{"formula": "rhombohedral ScInN2", "sg": "#160", "xc": "evGW@r2SCAN", "theoretical band gap [eV]": 2.3}
{"formula": "cubic NaLi2Sb", "sg": "#225", "xc": "r2SCAN meta-GGA", "theoretical band gap [eV]": 1.2}
{"formula": "monoclinic YScNb2O8", "sg": "#3", "xc": "DD-r2SCANH", "theoretical band gap [eV]": 6.0}
{"formula": "hexagonal PdAgO2", "sg": "#194", "xc": "HSE06 hybrid DFT", "theoretical band gap [eV]": 0.0}
{"formula": "tetragonal MgLi2SbS4", "sg": "#121", "xc": "vdW-DF3-opt1", "theoretical band gap [eV]": 0.0}
{"formula": "CaCo2SiGa", "sg": "I4mm", "xc": "BEEF-vdW", "theoretical band gap [eV]": 0.0}
{"formula": "rhombohedral SnGeSeTe", "sg": "#160", "xc": "mBJ", "theoretical band gap [eV]": 0.7}
{"formula": "rhombohedral InGaAl2N4", "sg": "#166", "xc": "DFT (PBEsol)", "theoretical band gap [eV]": 2.0}
{"formula": "orthorhombic Mg3MoN4", "sg": "#31", "xc": "mBJ", "theoretical band gap [eV]": 3.8}
{"formula": "rhombohedral InGaN2", "sg": "#166", "xc": "DFT-LDA", "theoretical band gap [eV]": 0.5, "measured": "In0.5Ga0.5N (alloy, wurtzite, P63mc): band gap = 1.75 eV (film, 295 K, optical absorption)"}
{"formula": "tetragonal CsRbGeCl4", "sg": "#107", "xc": "HSE06 hybrid DFT", "theoretical band gap [eV]": 2.3}
{"formula": "orthorhombic BaSnO2", "sg": "#59", "xc": "DFT-LDA", "theoretical band gap [eV]": 1.4}
{"formula": "tetragonal Ag2CdGeS4", "sg": "#82", "case": "+0.75% (001) biaxial strain", "xc": "DD-RSH-CAM", "theoretical band gap [eV]": 2.5, "measured": "unstrained Ag2CdGeS4 (Pna21): band gap = 2.32 eV (UV/vis/NIR diffuse reflectance)"}
{"formula": "trigonal Ga9NAs8", "sg": "#157", "xc": "HSE03", "theoretical band gap [eV]": 0.2}
{"formula": "cubic Ba2ZrNbO6", "sg": "#225", "xc": "HSEsol", "theoretical band gap [eV]": 0.0}
{"formula": "HfNb3Si2C6", "sg": "P3m1", "xc": "HSE06 hybrid DFT", "theoretical band gap [eV]": 0.0}
{"formula": "MgHfIrAl", "sg": "F-43m", "case": "on the lattice of MgHfIrGa", "xc": "SCAN", "theoretical band gap [eV]": 0.0}
{"formula": "β-NaFeO2-type MgSiN2", "case": "under uniaxial strain of -1.2% in the [100] direction", "xc": "M05", "theoretical band gap [eV]": 7.0, "measured": "unstrained MgSiN2 (wurtzite-type superstructure, orthorhombic, Pna21): band gap = 5.6 eV (powder, X-ray absorption and emission spectroscopy)"}
{"formula": "hexagonal Zr3Ti3Sn2P", "sg": "#189", "xc": "HSE06 hybrid DFT", "theoretical band gap [eV]": 0.0}
{"formula": "rhombohedral CaBiO3", "sg": "#146", "case": "5 GPa", "xc": "HISS", "theoretical band gap [eV]": 3.8}
{"formula": "orthorhombic BaCuAs2", "sg": "#63", "case": "(001) plane strained biaxially by -1.5%, remaining dimensions unchanged", "xc": "HSE06 hybrid DFT", "theoretical band gap [eV]": 0.0}
{"formula": "tetragonal CaZnCuGe2", "sg": "#119", "xc": "HSE06 hybrid DFT", "theoretical band gap [eV]": 0.0}
{"formula": "tetragonal LiCa2AlO4", "sg": "#121", "xc": "DFT (PBEsol)", "theoretical band gap [eV]": 3.3}
{"formula": "PdSnBi2", "sg": "Cmmm", "xc": "DFT-LDA", "theoretical band gap [eV]": 0.0}